With r2SCAN+SOC, we obtain for C2I4O2Pt2 (C2/c, no. 15) a calculated smallest direct gap of 1.799 eV.

With LDA, we obtain for C4H7I2NS2 (Cc, no. 9) (at 2.5 GPa) a calculated smallest direct gap of 2.207 eV.

Calculations on ZnCu2GeTe4 (I-4, no. 82) with HSE12 yield a calculated smallest direct gap of 1.005 eV.

With r2SCAN, we obtain for PbBa2Te3 (P-3m1, no. 164) (-2% biaxial strain in the (0001) plane) a calculated smallest direct gap of 2.226 eV.

With LDA, we obtain for fcc Ar (+0.8% biaxial strain in the (111) plane) a calculated smallest direct gap of 8.350 eV. When unstrained Ar (solid, Fm-3m) is measured, the band gap is 14.16 eV (4.2 K, exciton absorption series limit).

With rSCAN, we obtain for S (P-1, no. 2) (at 1.5 GPa) a calculated smallest direct gap of 2.293 eV.

Calculations on BaCF (C2/m, no. 12) (+1.5% shear strain between [100] and [010]) with HSE06 yield a calculated smallest direct gap of 4.777 eV, an energy relative to the unstrained cell of 0.326 meV/atom and a shear stress of 0.313 GPa.

Calculations on Sn2Ge5Te7 (R-3m, no. 166) with HSE06 yield a calculated smallest direct gap of 0.328 eV.

With optB88-vdW, we obtain for 1T-PtS2 (+6.75% shear strain between [11-20] and [0001]) a calculated smallest direct gap of 0.609 eV.

With revPBE0, we obtain for HfSSe (P63mc, no. 186) a calculated smallest direct gap of 3.129 eV.

Calculations on N (P-1, no. 2) (+1.5% uniaxial strain along [010]) with r2SCANh yield a calculated smallest direct gap of 8.696 eV. Measurements on N2 (Pa-3) find an optical gap of 8.5 eV (film, 6 K, VUV absorption).

With PBEsol, we obtain for LaFCl2 (R3m, no. 160) a calculated smallest direct gap of 4.239 eV.

With HSE06, we obtain for ZnTe (P6422, no. 181) a calculated smallest direct gap of 1.273 eV and a hole mass (harmonic mean over directions) of 0.214 m_e. Experiment gives ZnTe (F-43m) a band gap of 2.26 eV (bulk). Experiment gives ZnTe (phase not stated) a hole mass of 0.6 m_e (300 K, zincblende and wurtzite not distinguished).

Calculations on a nanosheet of ScGeBiTe4 (+0.75% biaxial strain in its plane) with r2SCAN yield a calculated smallest direct gap of 1.028 eV.

Calculations on MgPb2SbP (Cmc21, no. 36) with r2SCAN yield a calculated smallest direct gap of 0.592 eV.

Calculations on Cs2AuAs (Cmcm) with HSE06 yield a calculated smallest direct gap of 1.586 eV, a shear modulus (Hill average) of 4.71 GPa, a Young's modulus (Hill average) of 12.93 GPa, a Poisson's ratio (Hill average) of 0.372, a longitudinal speed of sound in a polycrystal of 1.980 km/s and a transverse speed of sound in a polycrystal of 0.895 km/s.

With PBEsol, we obtain for Al2Rb2Se3S (P1, no. 1) (at 4 GPa) a calculated smallest direct gap of 3.061 eV.

Calculations on Al8GaInAs4P6 (Pm, no. 6) (+0.75% biaxial strain in the (001) plane) with r2SCAN50 yield a calculated smallest direct gap of 4.292 eV.

Calculations on Li2HCl (R-3m) with PBEsol yield a calculated smallest direct gap of 3.883 eV.

Calculations on orthorhombic ZnSiN2 (Pna21, no. 33) (+1.8% shear strain between [100] and [010]) with HSE06 yield a calculated smallest direct gap of 5.165 eV, a median energy of the optical transitions of 10.64 eV, an energy relative to the unstrained cell of 1.427 meV/atom and a shear stress of 2.465 GPa.

With HSE06, we obtain for ScNaS2O8 (C2/m) a calculated smallest direct gap of 6.114 eV and a median energy of the optical transitions of 13.86 eV.

Calculations on C10H6S2 (P-1) (at 1 GPa) with HSE06+D3 yield a calculated smallest direct gap of 3.228 eV.

Calculations on Cd2K2STeSe (Cm, no. 8) (+1.5% biaxial strain in the (001) plane) with r2SCAN yield a calculated smallest direct gap of 1.798 eV.

Calculations on In4Ga2Te3Se3 (P3m1) (+2.4% biaxial strain in the (0001) plane, other dimensions held) with HSE06+D3 yield a calculated smallest direct gap of 0.640 eV, an energy relative to the unstrained cell of 9.035 meV/atom and a mean in-plane stress, positive in tension of 1.878 GPa.

With PBEsol, we obtain for In2CdS4 (Fd-3m) a calculated smallest direct gap of 1.294 eV. Experimentally, it has a smallest direct gap of 2.5 eV (300 K, reflectivity).

Calculations on Li8SnPbO8 (Amm2) (on the lattice of Li8SnGeO8) with LDA+U yield a calculated smallest direct gap of 1.847 eV.

With mBJ, we obtain for HgGaCl4 (P-1) a calculated smallest direct gap of 3.818 eV.

With DD-r2SCANH, we obtain for ZnS (P42/mnm, no. 136) a calculated smallest direct gap of 3.949 eV. Experimentally, ZnS (β, F-43m) has a band gap of 3.6 eV (0 K).

Calculations on Hf3Pb2CaO9 (Cmmm, no. 65) (at 1.5 GPa) with DSH yield a calculated smallest direct gap of 5.015 eV.

Calculations on C10H6Cl2N2S2 (P-1, no. 2) (at 3 GPa) with HSE06+D3 yield a calculated smallest direct gap of 3.236 eV and a hole mass (harmonic mean over directions) of 3.666 m_e.

With DD-r2SCANH, we obtain for C6Al2Cl10N2S4 (P-1, no. 2) (-2% uniaxial strain along [001]) a calculated smallest direct gap of 2.498 eV.

With rev-vdW-DF2, we obtain for Ge2PbCl7F (Cm, no. 8) a calculated smallest direct gap of 2.045 eV.